Q: What does GGA-PBEsol give for cubic MgAu2Sn [Fm-3m, no. 225]?
A: The average volume per atom is 19.0 Å³/atom.

Q: What does MACE-MPA-0 (machine-learned potential) give for trigonal Y3HfAl8 [P3m1, no. 156]?
A: The average volume per atom is 19.6 Å³/atom.

Q: What does GAM give for Ta2CrCo [Fm-3m]?
A: The average volume per atom is 14.6 Å³/atom.

Task: estimate the LDA result for moncheite (platinum ditelluride) ([11-20] axis strained uniaxially by -0.5%).
Answer: average volume per atom 24.1 Å³/atom
In the lab, unstrained PtTe2 (P-3m1) shows a volume of 24.43 Å³/atom (diffraction).

Task: estimate the PET-MAD-S 1.6 (machine-learned potential) result for CaLa2SbN [P4/mmm].
Answer: average volume per atom 24.9 Å³/atom

Task: estimate the GFN1-xTB (tight binding) result for rhombohedral Ga7P4As3 [R3m, no. 160].
Answer: average volume per atom 23.1 Å³/atom

Q: What does GGA-PBEsol give for monoclinic PbMg2ZnSe4 [Pm, no. 6]?
A: The average volume per atom is 26.6 Å³/atom.

Q: What does PET-OMAD-S+D3(BJ) (machine-learned potential) give for orthorhombic Li2SiS3 [Cmc21, no. 36]?
A: The average volume per atom is 18.3 Å³/atom.

Task: estimate the PET-OMAD-S (machine-learned potential) result for rhombohedral Al2SeS [R3m, no. 160].
Answer: average volume per atom 19.5 Å³/atom

Task: estimate the HSE06 result for monoclinic Rb3Bi3Te2SSe3 [Cm, no. 8].
Answer: average volume per atom 34.0 Å³/atom

Task: estimate the GGA-PBEsol result for tetragonal NaCaP [P4/nmm, no. 129].
Answer: average volume per atom 27.7 Å³/atom

Task: estimate the vdW-DF-C09 result for orthorhombic NbRuIrCo [Pmmm, no. 47].
Answer: average volume per atom 13.6 Å³/atom

Task: estimate the r²SCAN result for cubic zinc peroxide [Pa-3, no. 205] (biaxially strained by +3% in the (001) plane).
Answer: average volume per atom 10.0 Å³/atom

Task: estimate the rVV10 result for trigonal HfTi4Se10 [P-3m1, no. 164].
Answer: average volume per atom 23.1 Å³/atom

Q: What does r²SCAN+SOC give for hexagonal Ti3Co2Ir3 [P-62m, no. 189]?
A: The average volume per atom is 13.7 Å³/atom.

Task: estimate the HISS result for monoclinic Ca2Os2Ge2C [C2/m, no. 12].
Answer: average volume per atom 17.9 Å³/atom

Q: What does r²SCAN+rVV10 give for tetragonal Al4AsS3 [I4/mmm, no. 139] ([001] axis strained uniaxially by +1.2%)?
A: The average volume per atom is 17.3 Å³/atom.

Task: estimate the SOGGA result for rhombohedral Ba2STe [R3m, no. 160].
Answer: average volume per atom 36.0 Å³/atom

Q: What does GGA-PBEsol give for trigonal Sc2GaAl3P6 [P31m, no. 157]?
A: The average volume per atom is 22.1 Å³/atom.

Task: estimate the PET-OMat-S (machine-learned potential) result for hexagonal BaCuAs [P-6m2, no. 187].
Answer: average volume per atom 25.6 Å³/atom

Task: estimate the vdW-DF-cx result for monoclinic barium carbonate.
Answer: average volume per atom 15.4 Å³/atom
Measurements on BaCO3 (Pnma) find a volume of 15.19 Å³/atom (diffraction).

Task: estimate the GFN1-xTB (tight binding) result for In2Ga3AlNP5 [Cm].
Answer: average volume per atom 21.6 Å³/atom

Task: estimate the GGA-PBEsol result for Ti2S [P63/mmc].
Answer: average volume per atom 15.5 Å³/atom
Experiment gives Ti2S (Pnnm) a volume of 14.72 Å³/atom (diffraction).

Q: What does GGA-PBEsol give for tetragonal NbZrAg [I4mm, no. 107]?
A: The average volume per atom is 18.5 Å³/atom.

Task: estimate the PET-OMAD-S (machine-learned potential) result for Pb3As4 [P-43m].
Answer: average volume per atom 27.7 Å³/atom

Q: What does HSE06 give for cubic LiRh2Ge [Fm-3m, no. 225]?
A: The average volume per atom is 12.4 Å³/atom.

Task: estimate the HSE06 result for double perovskite strontium aluminum tantalate.
Answer: average volume per atom 11.8 Å³/atom

Task: estimate the EAM (force field) result for tetragonal Pd4PtAg4 [I4/mmm, no. 139].
Answer: average volume per atom 15.6 Å³/atom

Task: estimate the r²SCAN+D4 result for monoclinic Zn2CdHgS3Se [Pm, no. 6].
Answer: average volume per atom 23.0 Å³/atom

Q: What does LDA give for rhombohedral Hg2Cu3S3Te2 [R3m, no. 160]?
A: The average volume per atom is 22.0 Å³/atom.

Task: estimate the vdW-DF2 result for orthorhombic Co2Ni2AsP [Imma, no. 74].
Answer: average volume per atom 13.1 Å³/atom

Q: What does HISS give for tetragonal AgSn4 [I4/mmm, no. 139]?
A: The average volume per atom is 24.9 Å³/atom.